Fe6NbGe6 in #191, no spin by GGA-PBE -> lattice parameter a 5.030 Å, c-axis lattice parameter 7.787 Å, density ρ 8.408 g/cm3, mean nearest-neighbour distance 2.458 Å; vs experiment: Fe6NbGe6 (P6/mmm): a = 5.01, c = 8.013 Å (powder, neutron diffraction)
VCl2Br2 in #8, at 3 GPa by PBE+D3(BJ) -> lattice parameter a 11.01 Å, lattice constant b 7.002 Å, c-axis lattice parameter 7.913 Å, density ρ 4.161 g/cm3, mean nearest-neighbour distance 2.323 Å, mean distance between the vanadium site and the 6 closest atoms 2.381 Å
Ni3Pd3Si2 in #47 by GGA-PBEsol -> lattice parameter a 3.598 Å, lattice constant b 3.680 Å, c-axis lattice parameter 7.377 Å, density ρ 9.377 g/cm3, mean nearest-neighbour distance 2.534 Å
Ni2PAs in Amm2, +1.5% uniaxial strain along [010] by GGA-PBEsol -> lattice parameter a 4.892 Å, lattice constant b 3.547 Å, c-axis lattice parameter 18.08 Å, density ρ 7.091 g/cm3, mean nearest-neighbour distance 2.320 Å, shortest bond length from P to its first coordination sphere 2.266 Å
t-zirconium dioxide, -1% uniaxial strain along [110] by GGA-PBEsol -> lattice parameter a 3.574 Å, c-axis lattice parameter 5.185 Å, density ρ 6.180 g/cm3, mean nearest-neighbour distance 2.073 Å, shortest bond length from O to its first coordination sphere 2.073 Å, longest O bond length in the first coordination shell 2.073 Å; vs experiment: unstrained ZrO2 (tetragonal, P42/nmc): a = 5.11 Å (face-centred fluorite-type cell), density 6.1 g/cm³ (high-temperature form)
FePt2Ni9 in Cmmm, +1.5% biaxial strain in the (001) plane by GGA-PBE -> lattice parameter a 5.207 Å, lattice constant b 15.61 Å, c-axis lattice parameter 3.539 Å, density ρ 11.25 g/cm3, mean nearest-neighbour distance 2.523 Å, shortest bond length from Fe to its first coordination sphere 2.499 Å
NiSrGe in #62 by GGA-PBE -> lattice parameter a 5.738 Å, lattice constant b 4.191 Å, c-axis lattice parameter 11.40 Å; vs experiment: a = 5.727, b = 4.174, c = 11.4 Å (orthorhombic anti-SnFCl type, 300 K, Pnma setting, X-ray diffraction, on the paper's own axes)
GaBN2 in #187 by r2SCAN+rVV10 -> lattice parameter a 2.931 Å, c-axis lattice parameter 6.182 Å, density ρ 3.919 g/cm3, mean nearest-neighbour distance 1.692 Å
PtMnTe2 in #51, +2% uniaxial strain along [100] by GGA-PBEsol -> lattice parameter a 5.626 Å, lattice constant b 4.111 Å, c-axis lattice parameter 7.201 Å, density ρ 10.07 g/cm3, mean nearest-neighbour distance 2.752 Å, shortest bond length from Mn to its first coordination sphere 2.736 Å
Cr4Ba3O9 in #148 by PBE+U -> lattice parameter a 5.647 Å, c-axis lattice parameter 23.14 Å
Bi4AuGd2 in #115 by GGA-PBEsol -> lattice parameter a 4.566 Å, c-axis lattice parameter 9.414 Å, density ρ 11.40 g/cm3, mean nearest-neighbour distance 3.025 Å
ordered Ge2.5Si0.5N4 in #6, +1% uniaxial strain along [010] by GGA-PBEsol -> lattice parameter a 7.955 Å, lattice constant b 3.085 Å, c-axis lattice parameter 7.973 Å, density ρ 4.926 g/cm3, mean nearest-neighbour distance 1.811 Å, shortest bond length from N to its first coordination sphere 1.738 Å
Fe2YSrO5 in #139 by PBE+U -> lattice parameter a 5.531 Å, c-axis lattice parameter 15.38 Å
Ni3Pt3CoMn in #115, -0.75% biaxial strain in the (001) plane by LDA -> lattice parameter a 3.593 Å, c-axis lattice parameter 7.427 Å, density ρ 15.15 g/cm3, mean nearest-neighbour distance 2.535 Å, shortest bond length from Co to its first coordination sphere 2.541 Å, longest Co bond length in the first coordination shell 2.641 Å
Li2Ca2SbAs in Pmm2, +1.2% uniaxial strain along [100] by GGA-PBE -> lattice parameter a 4.242 Å, lattice constant b 4.437 Å, c-axis lattice parameter 7.681 Å, density ρ 3.339 g/cm3, mean nearest-neighbour distance 2.753 Å, shortest bond length from Ca to its first coordination sphere 3.204 Å
ordered WS1.25Te0.75 in #6, at 2 GPa by PBE+D3(BJ) -> lattice parameter a 5.618 Å, lattice constant b 3.253 Å, c-axis lattice parameter 12.62 Å, density ρ 9.202 g/cm3, mean nearest-neighbour distance 2.482 Å, shortest bond length from W to its first coordination sphere 2.386 Å